First-principles data

| Crystal | Space group | Case | observed | Functional | Remark | Result |
|---|---|---|---|---|---|---|
| ordered Ti0.5Zr0.5Cu | P4mm, #99 | - | - | DFT-PBEsol | - | bulk modulus 136 GPa |
| CrRh3 | Pm-3m, #221 | - | - | rVV10 | - | net magnetic moment 0.32 μB per atom |
| ordered Cd0.25Mg0.75Se0.75Te0.25 | R3m, #160 | - | - | DFT-PBEsol | - | mean electron effective mass 0.16 electron masses |
| LaAgGa6 | P4/mmm | - | - | HSE03 | - | density of states within about 0.2 eV of the Fermi level 0.197 states/eV per atom |
| ordered Mg0.75Hg0.25S | P-43m, #215 | 4 GPa | - | DFT (r2SCAN) | - | volume 22.0 Å³ per atom |
| Mg2NbCu3 | P4/mmm | - | - | DFT (r2SCAN) | - | volume 15.0 Å³ per atom |
| AlPO4 | I-4, #82 | - | volume = 12.94 Å³/atom (diffraction) | DFT (LDA) | - | volume 15.1 Å³ per atom |
| Gd3GaO6 | R3 | - | - | PBEsol+U | doubtful: it includes the strain energy of another functional's geometry | energy of mixing from Ga2O3 and Gd2O3 in the R-3c structure 61.60 meV/atom |
| HfSiC2 | P63mc, #186 | 5 GPa | - | DFT-PBEsol | without LO-TO splitting | highest zone-center phonon frequency 864 cm⁻¹ |
| Sn3SSe5 | R3, #146 | [1-100], [11-20] shear strain component = +2.4% | - | r²SCAN+D3(BJ) | without LO-TO splitting | highest zone-center phonon frequency 293 cm⁻¹ |
| TiNi5 | Cmmm, #65 | [001] axis strained uniaxially by -1% | - | DFT (LDA) | - | density of states within about 0.2 eV of the Fermi level 0.987 states/eV per atom; energy relative to the unstrained cell 0.590 meV/atom; uniaxial stress, positive in tension -1.703 GPa |
| LaTi2Al4 | I4/mmm, #139 | - | - | optB88-vdW | - | formation energy -0.40 eV per atom |